Computed values

Within PBEsol, Na2BaBe2F8 [R-3m] is found to have a cell volume per atom of 12.3 Å^3/atom. C40 VSi2 [P6222] (+0.5% biaxial strain in the (11-20) plane) was studied in PBEsol, where its cell volume per atom equals 12.5 Å^3/atom. In the lab, unstrained VSi2 (P6422) shows a volume of 12.82 Å³/atom (diffraction). Within PBEsol, Rh4CuZnGa2 [P4/mmm] (P4/mmm order with 100% unlike pairs) is found to have a cell volume per atom of 13.2 Å^3/atom. Within r2SCAN, CoZrF6 [I4/m] is found to have a cell volume per atom of 15.9 Å^3/atom. As measured, CoZrF6 (R-3) has a volume of 15.07 Å³/atom (diffraction). Within AM05, LaHfP2 [R-3m, no. 166] is found to have a cell volume per atom of 21.3 Å^3/atom. Within LDA, NpCo2 [Fd-3m, no. 227] (remark: doubtful) is found to have a cell volume per atom of 12.6 Å^3/atom. In experiments on it, the volume is 14.56 Å³/atom (diffraction). Y3GeN [Pm-3m, no. 221] was studied in r2SCAN, where its cell volume per atom equals 20.9 Å^3/atom. Co2AgCu [Cm, no. 8] was studied in SevenNet-l3i5 (machine-learned potential), where its cell volume per atom equals 13.1 Å^3/atom. PtAg2Au2 [Cm, no. 8] was studied in HSEsol, where its cell volume per atom equals 16.4 Å^3/atom. Nb4Mo [I4/m] was studied in PET-OMat-S (machine-learned potential), where its cell volume per atom equals 17.7 Å^3/atom. SrCdGe2As4 [P1] was studied in r2SCAN, where its cell volume per atom equals 25.7 Å^3/atom. Within GFN1-xTB (tight binding), ZrMo3S8 [Imm2, no. 44] (-1% biaxial strain in the (010) plane) (remark: doubtful: it relaxed to a cell whose proportions differ from the given one's by over 8%) is found to have a cell volume per atom of 18.4 Å^3/atom. Within r2SCAN, BiAlBr6 [R-3, no. 148] is found to have a cell volume per atom of 29.6 Å^3/atom. In experiments on BiAlBr6 (P-1), the volume is 33.22 Å³/atom (diffraction). Ba3In2O6 [I4/mmm, no. 139] (-1.6% biaxial strain in the (001) plane) was studied in PET-OMat-S (machine-learned potential), where its cell volume per atom equals 17.7 Å^3/atom. In experiments on unstrained Ba3In2O6 (I4/mmm), the volume is 17.33 Å³/atom (diffraction). Within CHGNet 0.3.0+D3(BJ) (machine-learned potential), GeCl3 [R-3, no. 148] is found to have a cell volume per atom of 28.8 Å^3/atom. Within PBEsol, orthorhombic tridymite (silicon dioxide) [C222_1, no. 20] (+0.8% biaxial strain in the (010) plane) is found to have a cell volume per atom of 15.5 Å^3/atom. In the lab, unstrained SiO2 (C2221) shows a volume of 15.08 Å³/atom (diffraction). MnV5B8 [C2, no. 5] (-0.5% biaxial strain in the (100) plane) was studied in PBEsol, where its cell volume per atom equals 8.1 Å^3/atom. GeSi5 [C222] was studied in r2SCAN, where its cell volume per atom equals 20.5 Å^3/atom. Sn3Pb3C4Ge2 [Pmm2, no. 25] (-3% uniaxial strain along [100]) was studied in PET-MAD-S 1.6 (machine-learned potential), where its cell volume per atom equals 21.0 Å^3/atom. Within PET-OMat-S (machine-learned potential), IrPd5Si3 [I-4m2, no. 119] is found to have a cell volume per atom of 15.5 Å^3/atom. Within PET-OMAD-S (machine-learned potential), Ga5AlP3As3 [P3m1, no. 156] is found to have a cell volume per atom of 21.4 Å^3/atom. Within r2SCAN, VPt7Ge2 [I4/mmm, no. 139] (remark: doubtful) is found to have a cell volume per atom of 15.9 Å^3/atom. Within HSE06, Cs3Au2I [C2/c, no. 15] is found to have a cell volume per atom of 54.9 Å^3/atom. Within GFN1-xTB (tight binding), BAl6P2As5 [Imm2, no. 44] (+1% biaxial strain in the (001) plane) is found to have a cell volume per atom of 20.4 Å^3/atom.